According to r²SCAN+rVV10, cubic HoTl(110) deposited on brownmillerite-type Ca₂Al₂O₅(010) has a minimum atom–atom distance between film and substrate of 2.21 angstrom and an interface dipole of 0.363 eV. According to r²SCAN+rVV10 with HSE06 band edges, orthorhombic ThSe₂(101) on top of monoclinic As₂Se₃(010) has a hole barrier from ThSe₂ into As₂Se₃ of -0.668 eV and an electron barrier from As₂Se₃ into ThSe₂ of -1.58 eV. At the HSE06 with r²SCAN's spin-orbit shift level, a CF/GaSe van der Waals heterostructure shows a calculated Eg(GaSe) of 2.98 eV and a calculated Eg(CF) of 4.91 eV. According to r²SCAN+rVV10, P-3m1 TiS2(0001) on R-3m B6O(10-11) has a work of separation of 1.55 J m-2, a minimum atom–atom distance between film and substrate of 1.89 angstrom and an interface dipole of 0.432 eV. Measurements on AlN (P63mc) find a band gap of 6.2 eV (2H, direct). At the DFT-HSE06 level, wurtzite AlN (P63mc) shows a calculated band gap of 5.60 eV. According to r²SCAN+rVV10 with HSE06 band edges, FeB-type ZrGe(001) on hexagonal MoTe₂(0001) (remark: this method failed a lab check: a barrier's change between two metals on one substrate) has an n-SBH of 0.291 eV and a p-SBH of 0.917 eV. At the r²SCAN+rVV10 level, α-Al(111) deposited on γ′-Cu₃Al(100) shows a work of separation of 2.57 J m-2, a minimum atom–atom distance between film and substrate of 2.39 angstrom and a contact potential difference Φ(Al) − Φ(Cu₃Al) of -0.761 eV. At the r²SCAN+rVV10 with HSE06 band edges level, orthorhombic Sc₂S₃(001) on top of orthorhombic GeS(001) shows a hole barrier from Sc₂S₃ into GeS of -0.822 eV and an electron barrier from GeS into Sc₂S₃ of -0.578 eV. According to r²SCAN+rVV10, orthorhombic Ca₂Ge(011) deposited on orthorhombic Ta₃N₅(001) has a work of separation of 2.14 J m-2, a minimum atom–atom distance between film and substrate of 2.30 angstrom and an interface dipole of -0.496 eV. When Al1 N1 Ti2 (P63/mmc) is measured, the density is 4.31 g/cm³ (hexagonal H phase, 298 K, calculated from lattice parameters). According to DFT-r2SCAN, Al1 N1 Ti2 (P6₃/mmc) has a density ρ of 4.34 g/cm^3, a formation energy with respect to competing phases of -30 meV/atom, a cohesive energy of 5.73 eV per atom and a DOS at EF of 0.46 per eV per atom. According to r²SCAN+rVV10, monoclinic InTaO₄(110) deposited on cubic BN(110) has a work of separation of 1.83 J m-2, a minimum atom–atom distance between film and substrate of 1.48 angstrom and an interface dipole of -1.52 eV. According to r²SCAN+rVV10, orthorhombic Ba₂ZnAs₂(010) deposited on scheelite-type HfGeO₄(112), coincidence cell 2 has a work of separation of 1.20 J m-2, a minimum atom–atom distance between film and substrate of 2.64 angstrom and an interface dipole of -3.54 eV. According to r²SCAN+rVV10, cubic RbGeI₃(100) deposited on cubic Si(100) has a minimum atom–atom distance between film and substrate of 2.51 angstrom and an interface dipole of 0.982 eV. At the r²SCAN+rVV10 with HSE06 band edges level, cubic C(110) on top of cubic TbNiSb(110) (remark: 4f levels left out) shows a hole barrier from C into TbNiSb of -1.11 eV and an electron barrier from TbNiSb into C of 3.75 eV. At the r²SCAN+rVV10 level, cubic LaRh₂(110) deposited on CrB-type TaB(111) shows a work of separation of 4.63 J m-2, a minimum atom–atom distance between film and substrate of 2.14 angstrom and a contact potential difference Φ(LaRh₂) − Φ(TaB) of -0.575 eV. According to DFT-r2SCAN, a-SiO₂/(Nb,Sr)Ox/a-HfO₂ (Nb:Sr = 50:50 in the interlayer) (remark: a learned potential made the glass) has a threshold voltage shift of -0.762 V, a thickness gain of 2.91 angstrom and an energy per cation with respect to the bulk crystalline oxide of -0.751 eV. In the lab, Cr2O3 (R-3c) shows an ordered moment of 2.48 μB (for Cr, spherical neutron polarimetry). At the DFT-r2SCAN level, alpha-Cr₂O₃ shows a maximum magnetic moment on an individual atom of 2.35 Bohr magnetons, a Js of 0.00 T and a magnetic energy difference ΔE = E_other − EFM (lowest-energy other order) of -72 meV per magnetic atom. According to r²SCAN+rVV10, α-Cr₂O₃(0001) deposited on rhombohedral SnSb₂Te₄(0001) has a work of separation of 0.486 J m-2, a minimum atom–atom distance between film and substrate of 2.81 angstrom and an interface dipole of -0.0505 eV. At the r²SCAN+rVV10 with HSE06 band edges level, monoclinic InGa₃N₄(010) [wurtzite (11-20)] on top of cubic AlP(110), coincidence cell 2 shows a hole barrier from InGa₃N₄ into AlP of -0.847 eV and an electron barrier from AlP into InGa₃N₄ of -0.924 eV. According to r²SCAN+rVV10 with HSE06 band edges, cubic ScPdSb(110) on top of tetragonal Ga₂Te₅(101) has a hole barrier from ScPdSb into Ga₂Te₅ of 1.12 eV and an electron barrier from Ga₂Te₅ into ScPdSb of 0.0277 eV. At the r²SCAN+rVV10 level, rhombohedral TlErS₂(0001) deposited on tetragonal AlInP₂(100) [zincblende (110)] shows a work of separation of 0.366 J m-2, a minimum atom–atom distance between film and substrate of 2.77 angstrom and an interface dipole of -1.09 eV. At the r²SCAN+rVV10 level, tetragonal Ni₃P(100) deposited on orthorhombic ZrSi(010), coincidence cell 2 shows a work of separation of 3.54 J m-2, a minimum atom–atom distance between film and substrate of 2.23 angstrom and a contact potential difference Φ(Ni₃P) − Φ(ZrSi) of 0.242 eV. At the r²SCAN+rVV10 with HSE06 band edges level, a HfSe₂/Mo₀.₇₅W₀.₂₅Te₂ van der Waals heterostructure (remark: this method failed a lab check: barrier for holes) shows a hole barrier from Mo₀.₇₅W₀.₂₅Te₂ into HfSe₂ of 0.797 eV. According to r²SCAN+rVV10, tetragonal Ta₂B(001) deposited on rock-salt TbAs(100) has a work of separation of 3.00 J m-2, a minimum atom–atom distance between film and substrate of 2.88 angstrom and a contact potential difference Φ(Ta₂B) − Φ(TbAs) of 0.997 eV.